Compound; Space group; Case; Theory; Result; measured
ZrTiO4; I41/amd; -; PET-OMAD-S (machine-learned potential); "shear modulus (Hill average) 54.95 GPa; Young's modulus (Hill average) 150.6 GPa; elastic constant C11 328.1 GPa; elastic constant C12 106.5 GPa; elastic constant C13 132.0 GPa; elastic constant C33 356.4 GPa"; ZrTiO4 (alloy, Pbcn): Young's modulus = 161 GPa (impulse excitation on ceramics of several porosities)
scheelite-type NaO₄I; -; -; DFT-PBEsol; "shear modulus (Hill average) 15.70 GPa; Young's modulus (Hill average) 40.23 GPa; elastic constant C11 56.29 GPa; elastic constant C12 19.02 GPa; elastic constant C13 18.94 GPa"; -
Cu₃AlIn₂O₆; C2/m; -; DFT-PBEsol; "shear modulus (Hill average) 49.54 GPa; Young's modulus (Hill average) 133.8 GPa; highest zone-centre vibration of the computed cell 691.0 cm⁻¹; energy of mixing from CuAlO2 and CuInO2 in the R-3m structure 28.04 meV/atom; Poisson's ratio (Hill average) 0.350; longitudinal speed of sound in a polycrystal 5.945 km/s"; -
KLiTe; P4/nmm; -; DFT-PBEsol; "shear modulus (Hill average) 12.69 GPa; Young's modulus (Hill average) 31.74 GPa; elastic constant C11 42.54 GPa; elastic constant C12 8.31 GPa; elastic constant C13 14.49 GPa"; -
cubic gallium antimonide; -; pressurized to 4 GPa; DFT-PBEsol; "shear modulus (Hill average) 33.17 GPa; Young's modulus (Hill average) 86.00 GPa; elastic constant C11 100.3 GPa; elastic constant C12 55.42 GPa; elastic constant C44 43.10 GPa"; "GaSb (F-43m) at ambient pressure: shear modulus = 34.2 GPa (isotropic average of measured elastic constants), C11 = 88.5 GPa (single crystal, 298 K, adiabatic), C44 = 43.16 GPa (single crystal, 298 K); GaSb (cubic, F-43m) at ambient pressure: C12 = 40.33 GPa (single crystal, 298 K); GaSb (zincblende, F-43m) at ambient pressure: Young's modulus = 88 GPa (isotropic polycrystal average)"
tetragonal PdO; P42/mmc; -; PET-OMAD-S (machine-learned potential); "shear modulus (Hill average) 33.96 GPa; Young's modulus (Hill average) 95.41 GPa; elastic constant C11 212.5 GPa; elastic constant C12 98.90 GPa; elastic constant C13 163.2 GPa; elastic constant C33 325.3 GPa"; -
TiCoCu₂; P4mm; -; MACE-MPA-0 (machine-learned potential); "shear modulus (Hill average) 39.28 GPa; Young's modulus (Hill average) 108.8 GPa; elastic constant C11 176.3 GPa; elastic constant C12 164.9 GPa; elastic constant C13 127.1 GPa; elastic constant C33 235.7 GPa"; -
rock-salt lead selenide; Fm-3m; -; DFT-PBE; "shear modulus (Hill average) 27.44 GPa; Young's modulus (Hill average) 68.91 GPa; elastic constant C11 116.4 GPa; elastic constant C12 12.36 GPa; elastic constant C44 17.36 GPa"; shear modulus = 25.9 GPa (clausthalite), Young's modulus = 65.2 GPa (300 K, ultrasonic pulse-echo), C11 = 123.7 GPa (rock salt, 298 K), C12 = 19 GPa (300 K), C44 = 16 GPa (cubic)
VRuN; P4/nmm; -; PET-OMAD-S (machine-learned potential); "shear modulus (Hill average) 152.5 GPa; Young's modulus (Hill average) 390.5 GPa; elastic constant C11 492.5 GPa; elastic constant C12 248.7 GPa; elastic constant C13 175.3 GPa; elastic constant C33 490.9 GPa"; -
TaTiAl₂; P4/mmm; superlattice with a 1 + 1 repeat; PET-OMat-S (machine-learned potential); "shear modulus (Hill average) 68.91 GPa; Young's modulus (Hill average) 175.4 GPa; elastic constant C11 262.6 GPa; elastic constant C12 42.11 GPa; elastic constant C13 97.31 GPa; elastic constant C33 167.8 GPa"; -
ordered Sn₀.₈₇₅Si₀.₁₂₅; P-43m; -; PET-OMAD-S (machine-learned potential); "shear modulus (Hill average) 17.65 GPa; Young's modulus (Hill average) 46.64 GPa; highest zone-centre vibration of the computed cell 296.3 cm⁻¹; energy of mixing from Sn and Si in the Fd-3m structure 52.42 meV/atom; Poisson's ratio (Hill average) 0.321; Vickers hardness (empirical estimate) 2.665 GPa"; -
ordered GaSb₀.₂₅As₀.₇₅; P-43m; -; PET-OMAD-S (machine-learned potential); "shear modulus (Hill average) 35.71 GPa; Young's modulus (Hill average) 89.41 GPa; elastic constant C11 92.36 GPa; elastic constant C12 43.91 GPa; elastic constant C44 46.32 GPa; Poisson's ratio (Hill average) 0.252"; -
C54 titanium disilicide; Fddd; -; PET-OMAD-S (machine-learned potential); "shear modulus (Hill average) 101.8 GPa; Young's modulus (Hill average) 245.2 GPa; Poisson's ratio (Hill average) 0.204; longitudinal speed of sound in a polycrystal 8.099 km/s; transverse speed of sound in a polycrystal 4.937 km/s; elastic Debye temperature 677.0 K"; shear modulus = 116.9 GPa (single crystal, Hill average of Nakamura's measured elastic constants), Young's modulus = 270 GPa (orthorhombic), Poisson's ratio = 0.24, longitudinal speed of sound = 8.63 km/s (at room temperature, from the elastic constants, on a single crystal), transverse speed of sound = 5.34 km/s (at room temperature, from the elastic constants, on a single crystal), Debye temperature = 727 K (single crystal, from elastic constants, Hill average of Nakamura's measured single-crystal elastic constants)
Ag2SiO3; Cmcm; -; PET-OMAD-S (machine-learned potential); "shear modulus (Hill average) 27.70 GPa; Young's modulus (Hill average) 73.57 GPa; Poisson's ratio (Hill average) 0.328; longitudinal speed of sound in a polycrystal 4.360 km/s; transverse speed of sound in a polycrystal 2.207 km/s; elastic Debye temperature 304.2 K"; -
hexagonal LaCl3; P63/m; -; PET-OMAD-S (machine-learned potential); "shear modulus (Hill average) 13.36 GPa; Young's modulus (Hill average) 34.05 GPa; elastic constant C11 42.65 GPa; elastic constant C12 8.94 GPa; elastic constant C13 21.57 GPa; elastic constant C33 39.06 GPa"; -
B2AsN; P-4m2; -; DFT-PBE; "shear modulus (Hill average) 167.9 GPa; Young's modulus (Hill average) 390.6 GPa; highest zone-centre vibration of the computed cell 940.0 cm⁻¹; energy of mixing from BN and BAs in the F-43m structure 724.9 meV/atom; Poisson's ratio (Hill average) 0.163; longitudinal speed of sound in a polycrystal 9.385 km/s"; -
LiLuO₂; I4₁/amd; -; DFT-PBEsol; "shear modulus (Hill average) 63.80 GPa; Young's modulus (Hill average) 160.3 GPa; elastic constant C11 271.4 GPa; elastic constant C12 125.1 GPa; elastic constant C13 78.03 GPa"; -
LuBi₂O₄Br; P4/mmm; -; DFT-PBEsol; "shear modulus (Hill average) 43.42 GPa; Young's modulus (Hill average) 109.7 GPa; elastic constant C11 174.7 GPa; elastic constant C12 97.35 GPa; elastic constant C13 35.04 GPa"; -
RbLuS₂; R-3m; -; PET-OMAD-S (machine-learned potential); "shear modulus (Hill average) 22.82 GPa; Young's modulus (Hill average) 57.97 GPa; elastic constant C11 68.26 GPa; elastic constant C12 23.56 GPa; elastic constant C13 26.72 GPa; elastic constant C33 91.58 GPa"; -
wurtzite boron nitride; -; pressurized to 16 GPa; PET-OMAD-S (machine-learned potential); "shear modulus (Hill average) 375.9 GPa; Young's modulus (Hill average) 875.3 GPa; elastic constant C11 967.6 GPa; elastic constant C12 223.4 GPa; elastic constant C13 93.26 GPa; elastic constant C33 1157 GPa"; "BN (cubic (c-BN), F-43m) at ambient pressure: shear modulus = 405 GPa; BN (α, P63/mmc) at ambient pressure: Young's modulus = 84.83 GPa (ceramic, 298 K, hot-pressed, parallel to pressing direction)"
ScAlN2; R-3m; -; DFT-PBEsol; "shear modulus (Hill average) 164.1 GPa; Young's modulus (Hill average) 398.8 GPa; elastic constant C11 479.5 GPa; elastic constant C12 125.5 GPa; elastic constant C13 94.67 GPa"; -
InB₃N₄; P-43m; -; PET-OMat-S (machine-learned potential); "shear modulus (Hill average) 119.5 GPa; Young's modulus (Hill average) 310.0 GPa; elastic constant C11 410.1 GPa; elastic constant C12 176.0 GPa; elastic constant C44 121.2 GPa; Poisson's ratio (Hill average) 0.297"; -
YScN₂; P-4m2; in the YGaN₂ lattice; DFT-PBEsol; "shear modulus (Hill average) 20.33 GPa; Young's modulus (Hill average) 58.85 GPa; elastic constant C11 243.4 GPa; elastic constant C12 142.5 GPa; elastic constant C13 184.6 GPa"; -
zircon-type lutetium arsenate; -; -; DFT-PBEsol; "shear modulus (Hill average) 64.15 GPa; Young's modulus (Hill average) 168.0 GPa; elastic constant C11 257.9 GPa; elastic constant C12 46.54 GPa; elastic constant C13 100.6 GPa; elastic constant C33 340.6 GPa"; -
AlH3; R-3c; at 6 GPa; DFT-PBEsol; "shear modulus (Hill average) 59.82 GPa; Young's modulus (Hill average) 137.7 GPa; elastic constant C11 133.9 GPa; elastic constant C12 12.41 GPa; elastic constant C13 37.11 GPa"; -
Ca₄Se₃O; Pm-3m; -; PET-OMAD-S (machine-learned potential); "shear modulus (Hill average) 38.45 GPa; Young's modulus (Hill average) 93.79 GPa; highest zone-centre vibration of the computed cell 254.8 cm⁻¹; Poisson's ratio (Hill average) 0.220; longitudinal speed of sound in a polycrystal 5.338 km/s; transverse speed of sound in a polycrystal 3.200 km/s"; -
Au₂CuIn; P3m1; -; PET-OMAD-S (machine-learned potential); "shear modulus (Hill average) 22.12 GPa; Young's modulus (Hill average) 62.48 GPa; elastic constant C11 129.9 GPa; elastic constant C12 102.3 GPa; elastic constant C13 111.4 GPa; elastic constant C33 182.6 GPa"; -
Ni₂TlS₂; I4/mmm; -; PET-OMAD-S (machine-learned potential); "shear modulus (Hill average) 12.63 GPa; Young's modulus (Hill average) 35.24 GPa; elastic constant C11 88.55 GPa; elastic constant C12 48.62 GPa; elastic constant C13 49.76 GPa; elastic constant C33 53.79 GPa"; -
ordered Si₀.₅Ge₀.₅; P-6m2; -; PET-OMAD-S (machine-learned potential); "shear modulus (Hill average) 46.17 GPa; Young's modulus (Hill average) 115.0 GPa; elastic constant C11 141.0 GPa; elastic constant C12 49.40 GPa; elastic constant C13 34.21 GPa; elastic constant C33 161.6 GPa"; -
AlBN₂; R3m; -1% (11-20) biaxial strain; DFT-PBEsol; "shear modulus (Hill average) 141.9 GPa; Young's modulus (Hill average) 361.3 GPa; energy relative to the unstrained cell 3.031 meV/atom; mean in-plane stress, positive in tension -5.909 GPa; Poisson's ratio (Hill average) 0.273"; -
Ga2AsN; P-4m2; -; PET-OMAD-S (machine-learned potential); "shear modulus (Hill average) 60.50 GPa; Young's modulus (Hill average) 152.0 GPa; elastic constant C11 211.4 GPa; elastic constant C12 35.08 GPa; elastic constant C13 66.14 GPa; elastic constant C33 176.3 GPa"; -
magnesium germanium nitride (MgGeN₂); R-3m; +1.5% (0001) biaxial strain; DFT-PBEsol; "shear modulus (Hill average) 136.8 GPa; Young's modulus (Hill average) 325.8 GPa; elastic constant C11 399.2 GPa; elastic constant C12 97.80 GPa; elastic constant C13 47.11 GPa"; -